First-principles data

At the PBE level, GeSc2Te4 in I-4m2 shows a cell length a of 5.924 Å and a c-axis length of 11.73 Å.

According to PBE, the (001) surface of AuSb2 in Pa-3 (13.6 Å film) has a DOS near E_F (about ±0.2 eV) of 0.398 states/eV per atom.

At the PW91 level, the β-Si3N4(0001) surface (film thickness 4.4 Å) shows an ionisation energy of 5.90 eV.

According to PBEsol, a (1 0 0)-oriented surface of In3GaTe4 (indium gallium telluride) in I-42m (film thickness 4.1 Å) has an electron affinity χ of 4.42 eV.

At the PBE level, a substitutional cobalt impurity at the copper site in NiAs-type SnCu (1/16 substitution) shows a DOS near E_F (about ±0.4 eV) of 0.325 states/eV per atom.

At the PBEsol level, Cs2O6BrCl in Cm shows a calculated direct gap E_g,dir of 4.025 eV.

At the PBEsol level, a (1 0 0)-oriented surface of Co2ZrSi2 (cobalt zirconium silicide) in I4/mmm (film thickness 7.4 Å) shows a surface energy per unit area of 2.88 J/m2.

As measured, SrGa2 (P6/mmm) has a = 4.344, c = 4.732 Å (AlB2 type). According to r²SCAN, the Sr-Ga compound SrGa2 in P6/mmm has a cell length a of 4.308 Å and a c-axis length of 4.790 Å.

According to PBEsol, a substitutional chlorine impurity at the oxygen site (site 3 of 5) in TiO2 (titanium oxide) in C2 (1/16 substitution) has a cell length a of 8.544 Å, a b of 13.43 Å, a c-axis length of 5.549 Å, a mean distance between the dopant and its 2 nearest neighbours of 2.361 Å and a relative variation of the volume per atom of -1.998 %.

According to PBE+D3(BJ), a 2D sheet of GeSSe in P3m1 (4-layer) has a cleavage energy of 0.39 J/m2.

According to HSE03, Ba2SrPbF4Cl2I2 in Pm (remark: doubtful: it includes the strain energy of another functional's geometry) has a mixing energy relative to BaSrF2ClI and BaPbF2ClI in the Pm structure of -6.615 meV/atom.

According to PBE, a (0 1 0)-oriented surface of InGaN2 (indium gallium nitride) in Cm (film thickness 6.8 Å) has a mean nearest-neighbor separation of 1.966 Å, a separation of the film's two opposite outermost atomic planes of 5.458 Å and a smallest interatomic separation of 1.864 Å.

According to SevenNet-0 (machine-learned potential), NaLi4ReO6 (sodium lithium rhenium oxide) in C2 has an average volume per atom of 9.8 Å³/atom.

According to r²SCAN, the Ga3AsN2(1 1 0) surface in Cmc21 (film thickness 10.3 Å) has an ionisation energy of 5.63 eV.

At the LDA level, a (11-20)-oriented surface of In2Ga3As5 (indium gallium arsenide) in R3m (film thickness 8.2 Å) shows an electron affinity χ of 4.02 eV.

At the r²SCAN level, a (0 0 1)-oriented surface of CoPdSi2 (cobalt palladium silicide) in P21 (film thickness 9.2 Å) (remark: doubtful: it includes the strain energy of another functional's geometry) shows a surface energy per unit area of 1.28 J/m2.

In the lab, undoped La2O3 (P-3m1) shows a band gap of 5.4 eV (single crystal, optical absorption edge). According to PBE, a neutral missing oxygen atom (6-fold site) in A-type La2O3 (calculated in a cell of 30 atoms) has a calculated largest eigenvalue gap in the neighborhood of the Fermi level of 3.083 eV and a calculated E_LUMO − E_HOMO of 0.462 eV.

According to PBE, a substitutional carbon impurity at the nitrogen site (site 2 of 6) in Sc2YInAl2N6 in P1 (x_C = 16.7%) has a cell length a of 4.946 Å, a b of 6.174 Å, a c-axis length of 6.256 Å, a mean distance between the dopant and its 4 nearest neighbours of 2.185 Å and a relative variation of the volume per atom of 0.490 %.

According to PBE, the (100) surface of ScSnSe2I in I-4m2 (9.0 Å film) has a mean nearest-neighbor separation of 2.666 Å, a separation of the film's two opposite outermost atomic planes of 7.257 Å and a smallest interatomic separation of 2.518 Å.

At the RPBE level, Zn substituting for In in InGa2N3 in P63mc (1 in 6) (remark: doubtful: it includes the strain energy of another functional's geometry) shows an energy of substitution of 0.23 eV.

At the LDA level, the (11-20) surface of SnGeSSe in R3m (8.0 Å film) (remark: doubtful: it includes the strain energy of another functional's geometry) shows a surface energy per unit area of 0.38 J/m2.

At the HSE06 level, a 2D sheet of In2TeSe in P63mc (layer count 1) (remark: doubtful) shows an electron affinity χ of 3.88 eV.

At the PBEsol level, LuInAl2O6 in R3 shows an average volume per atom of 10.1 Å³/atom.

At the PBEsol level, a neutral tin-on-silicon antisite (site 4 of 5) in SnSi5Ge6 in Cm (36-atom supercell, referenced to the pure elements) shows an energy of formation of 0.16 eV.